Computed values

- TiMoCo (space group #46), -1.2% equibiaxial strain in (100): r2SCAN+rVV10 electronic density of states near the Fermi level (within about 0.2 eV) 0.954 states/eV per atom, E$_{strained}$ − E$_{unstrained}$ 5.067 meV atom⁻¹, average in-plane normal stress (+ tensile, − compressive) -4.912 GPa
- Ga4P2AsSb (space group Cm): PBEsol (remark: doubtful: the gap is so narrow that the bands may be inverted) average electron effective mass 0.06 m₀
- Ge$_2$Sn$_3$O$_{10}$ (space group #65): PBEsol hole conductivity effective mass (directional harmonic mean) 1.582 m₀
- WMoO$_6$, 2D slab, strained +1.5% along both in-plane axes: HSE06 (remark: doubtful) VBM depth below vacuum 8.89 eV
- GeSiCSn (space group P3m1): r²SCAN electronic density of states near the Fermi level (within about 0.4 eV) 0.143 states/eV per atom
- As$_4$Se$_3$S$_3$, 2D slab, +4% uniaxial strain along the shortest lattice vector, other dimensions fixed: PBE (remark: doubtful) EA 3.64 eV
- Ge$_2$SSe (space group #31), under 3 GPa: optB88-vdW average volume per atom 21.9 Å^3/atom
- YGdO$_3$ (space group #156): PET-OMat-S+D3(BJ) (machine-learned potential) average volume per atom 13.8 Å^3/atom
- Sn$_3$Ge$_2$Si (space group #8), -3.6% axial strain in the [100] direction: PBEsol average volume per atom 27.3 Å^3/atom
- SrTi$_2$SnS$_6$ (space group #123), under 4 GPa: PBEsol relative change in volume ΔV/V$_0$ -4.249 %
- 2H-WSe$_2$, -1.5% equibiaxial strain in (0001): rev-vdW-DF2 lowest optical phonon frequency at Γ (imaginary shown as negative) 14.88 cm⁻¹
- PdCd$_3$ (space group #221): PBE (remark: doubtful) average volume per atom 19.3 Å^3/atom
- AuAg9InSn (space group P4mm): r²SCAN lattice constant a 4.216 Å, lattice parameter c 12.28 Å, ρ$_{calc}$ 10.66 g cm⁻³, mean nearest-neighbour distance 2.921 Å, minimum distance from Sn to its nearest neighbors 2.962 Å, maximum distance from Sn to its first-shell neighbors 2.990 Å
- bcc Cr: LAK electronic density of states near the Fermi level (within about 0.2 eV) 0.568 states/eV per atom, average Fermi velocity 5.500 10⁵ m/s, isotropic shear modulus μ (Hill approximation) 132.8 GPa, E$_{VRH}$ 340.6 GPa, elastic stiffness c11 511.0 GPa, elastic stiffness c12 136.9 GPa; vs experimental value: shear modulus = 115.4 GPa, Young's modulus = 289 GPa (293 K), C11 = 346 GPa (single crystal), C12 = 67.8 GPa (single crystal, 300 K)
- MgZnO$_2$ (space group #156): PBE average volume per atom 12.3 Å^3/atom
- Zr$_3$Cl$_4$F$_2$, 2D slab: HSE06@PBE theoretical energy band gap 1.70 eV
- CuSe (space group #129): PBEsol+D3(BJ) (remark: doubtful: it includes the strain energy of another functional's geometry) formation energy -0.02 eV atom⁻¹; vs experimental value: CuSe (P63/mmc): formation enthalpy = -33.5 kJ/mol (powder, 298.15 K, EMF)
- Ge2Ta2O7 (space group Fd-3m): PBE ρ$_{calc}$ 7.082 g cm⁻³, mean nearest-neighbour distance 2.066 Å, lattice constant a 10.51 Å, average nearest-neighbor distance at the 2-coordinate Ge site 2.276 Å
- LiSn2B4 (space group Amm2), on the lattice of LiSn2C4: LDA theoretical energy band gap 0.00 eV
- Cu4GeSiO8 (space group I-4): PBE magnetic moment per atom 0.28 μ_B/atom
- WMoN2 (space group Pmma), +1% uniaxial strain along [010]: LDA electronic density of states near the Fermi level (within about 0.2 eV) 0.430 states/eV per atom
- TiSi2C3 (space group P3m1): rVV10 average volume per atom 10.9 Å^3/atom
- Pt$_3$Se$_4$Te$_2$, 2D slab: LDA electronic density of states near the Fermi level (within about 0.2 eV) 0.271 states/eV per atom
- LiEr$_4$Fe (space group #216): PBE average volume per atom 24.8 Å^3/atom
- Ga$_2$AlP$_3$ (space group #156), +2.4% equibiaxial strain in (0001): r²SCAN theoretical smallest direct gap 1.616 eV
- InPbSi (space group #194): r²SCAN lattice constant a 5.182 Å, lattice parameter c 6.357 Å, ρ$_{calc}$ 7.865 g cm⁻³, mean nearest-neighbour distance 3.054 Å
- CdTe: HSE06+D3(BJ) theoretical energy band gap 1.55 eV; vs experimental value: band gap = 1.56 eV (zincblende, 300 K)
- Ca$_3$Mn$_2$O$_7$ (space group #63), -1.2% equibiaxial strain in (001): MACE-MPA-0 (machine-learned potential) average volume per atom 11.5 Å^3/atom; vs experimental value: unstrained Ca3Mn2O7 (Cmcm): volume = 11.21 Å³/atom (diffraction)
- As$_2$S$_2$Te (space group #109): r²SCAN (remark: doubtful: it includes the strain energy of another functional's geometry) formation energy 0.18 eV atom⁻¹
- V$_2$TaNbO$_8$ (space group #71): PBE magnetic moment per atom 0.33 μ_B/atom
- hexagonal CrSi$_2$, -2.25% equibiaxial strain in (0001): HSE06 theoretical energy band gap 1.45 eV; vs experimental value: unstrained CrSi2 (C40, P6222): band gap = 0.35 eV (thermal gap, resistivity and Hall effect)
- Cd$_4$SeTe$_3$ (space group #156), +2% equibiaxial strain in (0001): PBE lattice constant a 4.699 Å, lattice parameter c 14.85 Å, ρ$_{calc}$ 5.332 g cm⁻³, mean nearest-neighbour distance 2.819 Å, minimum distance from Cd to its nearest neighbors 2.694 Å, maximum distance from Cd to its first-shell neighbors 2.877 Å